Computed values

PET-OMat-S (machine-learned potential) gives tetragonal Cr7V (#123) (remark: without LO-TO splitting) an ω_max(Γ) of 342 1/cm.
DFT-HSE06 gives orthorhombic Pd6Sc3Lu2Y (#71) (-1% uniaxial strain along [001]) an average volume per atom of 19.4 Å3/atom.
DFT-r2SCAN gives monoclinic V3BaO8 (#12) (+2% biaxial strain in the (001) plane) a first-shell V bond distance (max.) of 1.914 Å and a lattice strain Δd/d0 of the (001) planes of -1.600 %.
DFT-HSE06 predicts that rhombohedral ordered Cd0.25Zn0.75Se0.5Te0.5 (#160) has a computed energy gap of 1.47 eV.
PET-OMat-S (machine-learned potential) predicts that B2 IrAl (Pm-3m) has a Hill-averaged shear modulus GH of 102.5 GPa, a modulus of elasticity (Hill average) of 267.6 GPa, a C11 of 327.6 GPa, a C12 of 179.2 GPa, a C44 of 127.3 GPa and a VRH Poisson's ratio of 0.305.
GLLB-SC predicts that chalcopyrite silver aluminum selenide (-0.5% uniaxial strain along [001]) has a computed direct gap Eg,dir of 2.580 eV. Measurements on unstrained AgAlSe2 (I-42d) find a band gap of 2.5 eV.
PET-OMat-S (machine-learned potential) gives YGa2AlN4 (C2/m) an average volume per atom of 11.1 Å3/atom.
DFT-HSE06 predicts that monoclinic Al4CdAs2P2S (#6) (-1.5% biaxial strain in the (001) plane) has a lattice parameter a of 6.761 Å, a b-axis length of 3.904 Å, a unit-cell edge length c of 16.63 Å, a density of 3.543 g/cm3, an average distance from each atom to its closest neighbor of 2.372 Å and a shortest As nearest-neighbour distance of 2.419 Å.
DFT-r2SCAN gives orthorhombic Ni4PtPdB2 (#38) (+0.8% biaxial strain in the (001) plane) a lattice parameter a of 6.833 Å, a b-axis length of 2.970 Å, a unit-cell edge length c of 8.204 Å, a density of 11.13 g/cm3, an average distance from each atom to its closest neighbor of 2.094 Å and a shortest Ni nearest-neighbour distance of 2.037 Å.
DFT-r2SCAN gives monoclinic MoHfTi2C4 (#12) (-0.75% biaxial strain in the (001) plane) an average volume per atom of 10.6 Å3/atom.
DFT-r2SCAN gives trigonal ZnCuO2 (#156) (-1% uniaxial strain along [1-100]) a lattice parameter a of 3.173 Å, a unit-cell edge length c of 5.270 Å, a density of 5.771 g/cm3, an average distance from each atom to its closest neighbor of 1.940 Å, a shortest Zn nearest-neighbour distance of 1.945 Å and a first-shell Zn bond distance (max.) of 2.001 Å.
SevenNet-l3i5 (machine-learned potential) predicts that orthorhombic ordered Mg3Si0.5Ge1.5 (#71) has a K0 of 52 GPa.
vdW-DF-C09 gives orthorhombic Cu2AgCd3Mg2 (#21) an average DOS within approximately ±0.2 eV of the Fermi level of 0.228 states/eV per atom.
r2SCAN+rVV10 predicts that monoclinic Ge3Si4C3 (#8) (at 8 GPa) (remark: doubtful: the cell's symmetry or starting geometry may have kept it from a lower structure) has an average DOS within approximately ±0.2 eV of the Fermi level of 0.130 states/eV per atom.
DFT (LDA) predicts that trigonal Nb3KRb2O9 (#156) has an average volume per atom of 12.8 Å3/atom.
HSE06+D3 predicts that monoclinic ordered TiBr1.5Cl0.5I (#6) (+3% shear strain between [001] and [010]) has a computed energy gap of 1.59 eV.